rutile vanadium dioxide in P42/mnm; PBEsol; unit-cell parameter a 4.554 angstrom; c-axis length 2.816 angstrom; ρ 4.717 g/cc; average distance from each atom to its closest neighbor 1.913 angstrom; shortest interatomic distance 1.913 angstrom; vs lab value: a = 4.53, c = 2.869 Å (VO2 (R), rutile, polycrystal), density = 4.65 g/cm³ (C4 (rutile type))
RuNiAl2 in Fm-3m; PBEsol; unit-cell parameter a 5.840 angstrom
SnGe3 in R3m, B substituting for Ge (next to 1 Ge and 3 Sn), 1 in 21; PBEsol; unit-cell parameter a 4.120 angstrom; c-axis length 20.26 angstrom; mean dopant–neighbour distance over the 4 closest atoms 2.224 angstrom; volume change per atom -3.672 %
ScGe2SbTe5 in P3m1, In substituting for Ge (site 1 of 2), 1 in 8; rVV10; unit-cell parameter a 4.292 angstrom; c-axis length 17.35 angstrom; mean dopant–neighbour distance over the 6 closest atoms 3.140 angstrom; volume change per atom 0.792 %
ordered Sn0.125Si0.875 in Pmm2, Al_Sn defect, 1 in 4; PBE; unit-cell parameter a 3.930 angstrom; unit-cell edge length b 7.905 angstrom; c-axis length 5.618 angstrom; mean dopant–neighbour distance over the 4 closest atoms 2.451 angstrom; volume change per atom -1.160 %
NbWC in P3m1; PBEsol; unit-cell parameter a 3.078 angstrom; c-axis length 4.754 angstrom; ρ 12.29 g/cc; average distance from each atom to its closest neighbor 2.133 angstrom; shortest interatomic distance 2.116 angstrom
Cu2Cd3Sn3O8 in C2; r²SCAN; unit-cell parameter a 7.902 angstrom; unit-cell edge length b 8.138 angstrom; c-axis length 7.300 angstrom
ordered Ga0.5Al0.5N in P3m1; PBE; unit-cell parameter a 3.172 angstrom; c-axis length 5.143 angstrom; ρ 4.623 g/cc; average distance from each atom to its closest neighbor 1.922 angstrom; shortest interatomic distance 1.908 angstrom
MoVS4 in P-6m2, In_V defect, 1 in 4; PBE+D3(BJ); unit-cell parameter a 3.191 angstrom; c-axis length 11.92 angstrom; mean dopant–neighbour distance over the 6 closest atoms 2.546 angstrom; volume change per atom 4.005 %
Pd3B in Pnma, C_B defect, 25% C; PBEsol; unit-cell parameter a 5.420 angstrom; unit-cell edge length b 7.569 angstrom; c-axis length 4.837 angstrom; mean dopant–neighbour distance over the 6 closest atoms 2.123 angstrom; volume change per atom -0.070 %
ThHg2 in P63/mmc; r²SCAN; unit-cell parameter a 4.857 angstrom; c-axis length 7.599 angstrom; ρ 13.55 g/cc; average distance from each atom to its closest neighbor 2.993 angstrom; shortest interatomic distance 2.883 angstrom; vs lab value: a = 4.822, c = 7.438 Å (diffraction)
SrMn2O4 in C2/c, Ni_Mn defect (site 1 of 2), 1 in 8; PBE; unit-cell parameter a 8.388 angstrom; unit-cell edge length b 9.812 angstrom; c-axis length 6.001 angstrom; mean dopant–neighbour distance over the 4 closest atoms 1.846 angstrom; volume change per atom -0.503 %
LaOH in P4/nmm; PBE; unit-cell parameter a 8.095 angstrom; c-axis length 5.725 angstrom; ρ 5.521 g/cc; average distance from each atom to its closest neighbor 2.454 angstrom; mean interatomic distance between lanthanum and its 8 nearest neighbouring atoms 2.486 angstrom; vs lab value: a = 8.076, c = 5.726 Å (synchrotron X-ray powder diffraction)
InPS4 in C2, Si_P defect, under +0.75% of biaxial strain in the (100) plane, 1 in 5; PBEsol; unit-cell parameter a 7.984 angstrom; unit-cell edge length b 9.020 angstrom; c-axis length 5.607 angstrom; mean dopant–neighbour distance over the 4 closest atoms 2.124 angstrom; volume change per atom -0.417 %
β-germanium nitride, Sb_Ge defect, 1 in 12; PBE; unit-cell parameter a 8.205 angstrom; c-axis length 3.162 angstrom; mean dopant–neighbour distance over the 4 closest atoms 2.051 angstrom; volume change per atom 3.558 %
BiTaS2Se2 in Cm; PBE+D3(BJ); unit-cell parameter a 12.42 angstrom; unit-cell edge length b 3.479 angstrom; c-axis length 6.698 angstrom; ρ 7.150 g/cc; average distance from each atom to its closest neighbor 2.565 angstrom; cell angle beta (conventional cell) 100.9 deg
Sn6Ge3Si5 in Cm, Sb substituting for Sn (site 2 of 6), 8.33% Sb; r²SCAN; unit-cell parameter a 18.40 angstrom; unit-cell edge length b 4.256 angstrom; c-axis length 10.21 angstrom; mean dopant–neighbour distance over the 4 closest atoms 2.776 angstrom; volume change per atom 0.405 %
zirconium nitride in P63/mmc; PBEsol; unit-cell parameter a 3.163 angstrom; c-axis length 5.438 angstrom; ρ 7.415 g/cc; average distance from each atom to its closest neighbor 2.277 angstrom; shortest interatomic distance 2.277 angstrom; vs lab value: ZrN (fcc, Fm-3m): density = 7.09 g/cm³
ordered GaSe0.625S0.375 in P1, Br_S defect (site 2 of 3), 1 in 6; PBE+D3(BJ); unit-cell parameter a 3.747 angstrom; unit-cell edge length b 6.468 angstrom; c-axis length 16.25 angstrom; mean dopant–neighbour distance over the 3 closest atoms 2.709 angstrom; volume change per atom 1.523 %
half-Heusler yttrium platinum antimonide; PBE; unit-cell parameter a 6.618 angstrom; vs lab value: a = 6.538 Å (MgAgAs type)
CaCuP in P63/mmc, Cd_Cu defect, 25% Cd; r²SCAN; unit-cell parameter a 4.061 angstrom; c-axis length 8.275 angstrom; mean dopant–neighbour distance over the 3 closest atoms 2.504 angstrom; volume change per atom 7.183 %
fcc iridium in Fm-3m, Fe_Ir defect, 1 in 27; PBE; unit-cell parameter a 3.863 angstrom; mean dopant–neighbour distance over the 12 closest atoms 2.711 angstrom; volume change per atom -0.664 %
ordered SnAs0.75P0.25 in Pm-3m; PBE; unit-cell parameter a 5.757 angstrom
ordered NbS1.5Te0.5 in Pmn21; PBE+D3(BJ); unit-cell parameter a 3.281 angstrom; unit-cell edge length b 5.897 angstrom; c-axis length 12.77 angstrom